Q: What does r²SCAN give for hexagonal ZrNiAs [P-6m2, #187]?
A: The interband ε2 (3 eV) is 12 and the interband ε2 (5 eV) is 10.

Measurements on K2HgBr4 (phase not stated) find a formation enthalpy of -963.6 kJ/mol.
Q: What does r²SCAN+rVV10 give for K2HgBr4 [Pbam]?
A: The energy above hull is 11 meV/atom, the cohesive energy is 2.59 eV/atom, the density is 4.34 g/cm³ and the formation energy with spin-orbit coupling is -1.364 eV/atom.

Q: What does r²SCAN give for tetragonal VGaAl [I4/mmm, #139] (remark: metallic, and in good metals electrons carry most of the heat)?
A: The bulk over shear modulus is 2.26, the longitudinal sound speed is 6.08 km/s, the transverse sound speed is 3.21 km/s, the mean sound speed is 3.59 km/s, the Debye temperature is 431 K and the minimum lattice thermal conductivity is 1.1 W/(m K).

Q: What does r²SCAN+rVV10 give for monoclinic La4SbTe2S [P2/m, #10]?
A: The mean interband ε2 from 800 to 2500 nm is 15.

Q: What does r²SCAN+U shifted to the HSE06 gap give for rhombohedral Mn5O8 [R-3m, #166]?
A: The refractive index at long wavelengths is 2.34, the electronic permittivity is 5.48, the refractive index at 589 nm is 2.73, the birefringence at long wavelengths is 0.312, the birefringence at 589 nm is 0.550 and the onset of direct absorption at 1 per μm is 2.04 eV.

Q: What does r²SCAN give for SrScAu2Ga2 [P-3m1]?
A: The quadrupole coupling size (Sc) is 8.13 MHz, the highest NQR line (Sc) is 1.74 MHz, the field gradient Vzz (Ga) is 11.5 ×10²¹ V/m², the field gradient's asymmetry (Ga) is 0.00, the quadrupole coupling size (Ga) is 47.4 MHz and the highest NQR line (Ga) is 23.7 MHz.

Q: What does r²SCAN+rVV10 give for CsErZnTe3 [Cmcm]?
A: The electron mass (along a) is 0.20 m_e, the electron mass (along c) is 1.1 m_e and the electron mass (along b) is 7.0 m_e.

Q: What does r²SCAN give for monoclinic Pd8AuSb2 [C2/m, #12]?
A: The plasma frequency is 4.11 eV, the rms Fermi velocity is 4.66 ×10⁵ m/s, the resistivity times mean free path is 14.6 ×10⁻¹⁶ Ω m², the lowest plasma frequency is 3.88 eV, the highest plasma frequency is 4.30 eV and the resistivity times mean free path along best axis is 13.3 ×10⁻¹⁶ Ω m².

Task: estimate the r²SCAN result for HoIn [Pm-3m].
Answer: colour CIELAB (L*) 82, colour CIELAB (a*) 1, colour CIELAB (b*) -2 and colour CIELAB (C*) 2

Q: What does r²SCAN give for monoclinic LiRe2O2F6 [C2, #5]?
A: The formation energy is -2.3 eV per atom.

Task: estimate the r²SCAN result for Ni4AlAs3 [P-6m2].
Answer: resistivity times mean free path along worst axis 20.7 ×10⁻¹⁶ Ω m²

Task: estimate the r²SCAN result for hexagonal Hf4ZnC2Sb [P-6m2, #187].
Answer: width of hyperbolic range 0.00 eV and mean interband ε2 from 800 to 2500 nm 41

Task: estimate the r²SCAN result for orthorhombic Tb2RuB6 [Pbam, #55].
Answer: states at the Fermi level per eV per atom of its element (Tb 5d) 0.19, states at the Fermi level per eV per atom of its element (Ru 4d) 0.14 and states at the Fermi level per eV per atom of its element (B 2p) 0.033

Task: estimate the r²SCAN result for orthorhombic BaPdIn4 [Pmma, #51].
Answer: states at the Fermi level per eV per atom of its element (Ba 5d) 0.31, states at the Fermi level per eV per atom of its element (Pd 4d) 0.17, states at the Fermi level per eV per atom of its element (In 5s) 0.093 and states at the Fermi level per eV per atom of its element (In 5p) 0.24

Q: What does r²SCAN give for tetragonal Y5Ir2Au [I4/mcm, #140]?
A: The states at the Fermi level is 0.61 per eV per atom.

Q: What does r²SCAN+U give for monoclinic Co2Ge3O8 [C2/m, #12]?
A: The volume is 10 Å³ per atom.

Q: What does r²SCAN give for triclinic NaCu(IO3)3 [P-1, #2]?
A: The electron mass (at 15° from b) is 12 m_e.

Q: What does r²SCAN give for tetragonal Sr2Pd4ZnIn3 [P-4m2, #115]?
A: The formation energy is -0.6 eV per atom.

Task: estimate the r²SCAN result for cubic trizinc dinitride [Ia-3, #206].
Answer: mean Bader charge (Zn) 1.05 e and mean Bader charge (N) -1.57 e

Q: What does r²SCAN+U give for orthorhombic BaHo2CoO5 [Pnma, #62]?
A: The net moment without 4f moments is 0.00 μB per formula unit.

Q: What does r²SCAN give for tetragonal Rh8Zn [I4/mmm, #139]?
A: The net magnetic moment is 0.4 μB per atom.

Task: estimate the r²SCAN result for cubic Ra2CdPoO6 [Fm-3m, #225].
Answer: calculated least direct gap 0.14 eV and calculated band gap with spin-orbit coupling 0.15 eV

Q: What does r²SCAN+U+rVV10 give for trigonal Tl3Mn2SnCl9 [P-3m1, #164]?
A: The field gradient Vzz (Mn) is 0.34 ×10²¹ V/m², the field gradient's asymmetry (Mn) is 0.00, the quadrupole coupling size (Mn) is 2.74 MHz, the highest NQR line (Mn) is 0.821 MHz, the field gradient Vzz (Sn) is -2.62 ×10²¹ V/m² and the field gradient's asymmetry (Sn) is 0.00.

In the lab, Er2Al3Si2 (C2/m) shows a volume of 18.46 Å³/atom (diffraction).
Task: estimate the r²SCAN result for Er2Al3Si2 [C2/m].
Answer: volume 18 Å³ per atom